Computed values

## PdMnO2 [R-3m]
HSE06 results
volume: 11.7 Å³ per atom

## InSiO3 [P-31m, #162]
MS-PBEl results
volume: 13.8 Å³ per atom

## CdPbSeTe [P3m1, #156], at a pressure of 1.5 GPa
rVV10 results
volume: 33.2 Å³ per atom

## MoPt2-type WPt2, -1.5% [100] uniaxial strain
SCAN+rVV10 results
volume: 14.6 Å³ per atom

## alpha-germanium monoselenide, +1% [010] uniaxial strain
r2SCAN+rVV10 results
volume: 23.8 Å³ per atom
observed: unstrained GeSe (Pnma): volume = 22.57 Å³/atom (diffraction)

## BaCuSn intermetallic [P6_3/mmc, #194]
PBEsol results
volume: 28.9 Å³ per atom

## Sb2Te2Se [Immm, #71]
r2SCAN results
volume: 31.7 Å³ per atom
observed: Sb2Te2Se (R-3m): volume = 30.32 Å³/atom (302 K, diffraction)

## Ti4WPd3 intermetallic [P4/mmm, #123]
PBEsol results
volume: 15.3 Å³ per atom

## lanthanum oxide La4O [Pm-3m, #221]
r2SCAN+D3(BJ) results
volume: 27.5 Å³ per atom

## Cu2ZnSiS2Se2 [Fmm2, #42], at a pressure of 2 GPa
SevenNet-l3i5 (machine-learned potential) results
volume: 19.5 Å³ per atom

## inverse Heusler Mn2RuSn [F-43m, #216]
optPBE-vdW results
volume: 15.6 Å³ per atom

## KTlH2Cl4 [I422, #97]
HSE06 results
volume: 25.2 Å³ per atom

## strontium hafnium oxide Sr2HfO4 [Pbam, #55], -3% (001) biaxial strain
PBEsol results
volume: 14.0 Å³ per atom

## wurtzite zinc(II) sulfide [P6_3mc, #186], -1.2% [11-20] uniaxial strain
PET-MAD-S 1.6 (machine-learned potential) results
volume: 19.5 Å³ per atom
observed: unstrained ZnS (P63mc): volume = 19.81 Å³/atom (diffraction)

## palladium tin germanide Pd5SnGe [P4/mmm, #123]
MACE-MPA-0 (machine-learned potential) results
volume: 16.6 Å³ per atom

## MgSc2Pd3 intermetallic [P4/mmm, #123], +3.6% [110] uniaxial strain
HSE06 results
volume: 17.6 Å³ per atom